First-principles data

Calculations on P_S (next to 1 Ag and 3 In) in AIS (AgInS2) [No. 31] (site fraction 1/16) with r2SCAN yield a density of states within about 0.4 eV of the Fermi level of 0.130 states/eV per atom. With r2SCAN+D3(BJ), we obtain for Hf2ZrTiTe8 [No. 12] a lattice constant a of 15.09 Å, a lattice constant b of 3.922 Å, a lattice constant c of 13.59 Å, a density of 7.018 g/cm³, a mean distance to the nearest neighbour of 2.840 Å and a β of the conventional cell of 116.9 °. Calculations on Cu_Co (8-fold site) in Co5Si3 [No. 193] (site fraction 1/20) with PBEsol yield a substitution energy of 0.80 eV. With HSE06, we obtain for Cd substituting for Na in Na2HgSe2 [I4/mmm] (1 in 10) a calculated widest gap near the Fermi level of 1.179 eV and a calculated gap between filled and empty levels of 0.000 eV. Calculations on a SnZnGe2O6(010) slab [No. 15] (d_slab = 10.2 Å) with PBEsol yield a mean distance to the nearest neighbour of 1.832 Å, a distance between the film's outermost nuclei of 9.057 Å and a shortest distance between two atoms of 1.712 Å. With LDA, we obtain for the (10-10) surface of Sc3AgAl3Ge2 [P-62m] (17.5 Å film) (remark: doubtful: it includes the strain energy of another functional's geometry) a surface energy of 1.37 J/m2. Calculations on neutral P_i in In3N2P [No. 9] (supercell size: 36 atoms, reference: pure elements) with r2SCAN yield a formation energy of 2.89 eV. Calculations on Sb substituting for Se (site 2 of 2) in ZrSe2 [P63mc] (1 in 16) with rev-vdW-DF2 (remark: doubtful) yield a net spin moment of the cell of 0.446 μB and a largest spin moment on one atom of 0.086 μB. With HSE06, we obtain for neutral Vac_Sn (site 1 of 3) in La2Pt3AgSn4 [No. 115] (30-atom simulation cell) a density of states within about 0.4 eV of the Fermi level of 0.400 states/eV per atom. Calculations on Pb_Sb (site 4 of 4) in Sb4Te3 [No. 12] (site fraction 1/24) with HSE06+D3(BJ) yield a calculated gap between filled and empty levels of 0.000 eV. With r2SCAN+rVV10, we obtain for Pt_Pd in Y3PdAg2 [No. 123] (site fraction 1/4) a substitution energy of -0.87 eV. With AM05, we obtain for a neutral Co interstitial in Co2Al2Ge [P-3m1] (30-atom cell, from the pure elements) (remark: doubtful: it includes the strain energy of another functional's geometry) a formation energy of -1.10 eV. With PBEsol, we obtain for a film with its surfaces parallel to the (110) planes of CrTi2Te4 (~7 Å thick, indexed on the ordered crystal's axes) a net magnetic moment of 0.51 μB/atom. With r2SCAN, we obtain for Sr3SSe2 [No. 164] a calculated smallest direct gap of 3.227 eV. With SevenNet-l3i5 (machine-learned potential), we obtain for BaSrPt2Sn6 [No. 38] a formation energy of -0.65 eV/atom. Calculations on As substituting for Si in SrRh2SiGe [Cmme] (1 in 6) with PBEsol yield a density of states within about 0.4 eV of the Fermi level of 0.539 states/eV per atom. With LDA, we obtain for ZrWSi [No. 62] (remark: doubtful: it includes the strain energy of another functional's geometry) a formation energy of -0.69 eV/atom. With HSE06, we obtain for As_Se (next to 4 La and 1 Se) in lanthanum diselenide (LaSe2) [No. 12] (site fraction 1/16) a calculated widest gap near the Fermi level of 0.959 eV, a calculated gap between filled and empty levels of 0.482 eV, a net spin moment of the cell of 0.999 μB and a largest spin moment on one atom of 0.294 μB. As measured, LaSe2 (P21/c) has a band gap of 1.06 eV (film, optical transmission). Calculations on SrCaMgPSb [No. 36] with PBEsol yield a volume of 27.8 Å³/atom. With HSE06+D3(BJ), we obtain for a sheet of MgSn7O8 [Amm2] (2 layers) a calculated smallest direct gap of 2.233 eV. Calculations on nickel monoboride (NiB) [No. 15] with MS-PBEl yield a density of states within about 0.4 eV of the Fermi level of 0.458 states/eV per atom. With r2SCAN, we obtain for an α-chromium metal(311) slab (d_slab = 3.8 Å) (remark: doubtful) a net magnetic moment of 0.53 μB/atom. With r2SCAN, we obtain for Y2SeSTe [No. 44] a volume of 31.3 Å³/atom. Calculations on As_P in Nb4InC2P [No. 187] (site fraction 1/4) with SevenNet-0 (machine-learned potential) yield a substitution energy of 0.78 eV. Calculations on a Sr2HgGe(110) slab [No. 225] (d_slab = 8.2 Å) with HSEsol+SOC yield a work function of 3.09 eV. Calculations on B_C (site 1 of 3) in silver(I) carbonate (Ag2CO3) [No. 174] (site fraction 1/6) with SevenNet-l3i5 (machine-learned potential) yield a substitution energy of -2.05 eV. Calculations on Pd2AgSn4 [No. 166] with HSE12 yield a density of states within about 0.4 eV of the Fermi level of 0.312 states/eV per atom. With PET-OMAD-S (machine-learned potential), we obtain for Zr2PtPdAlGa [No. 38] an energy of mixing from Zr2PtPdGa2 and Zr2PtPdAl2 in the P-6m2 structure of 7.179 meV/atom. With PET-MAD-S 1.6 (machine-learned potential), we obtain for Y6Ga6SeS2 [No. 12] a bulk modulus of 75 GPa. With PBEsol, we obtain for Mg_Zn in zinc telluride (ZnTe) [No. 181] (site fraction 1/12) a substitution energy of -0.88 eV. With BEEF-vdW, we obtain for BaRh2Sb [R-3m] a density of states within about 0.4 eV of the Fermi level of 0.514 states/eV per atom. With r2SCAN, we obtain for Na_Sr in strontium yttrium oxide (SrY2O4) [No. 63] (x_Na = 25%) a net spin moment of the cell of 1 μB and a largest spin moment on one atom of 0.135 μB.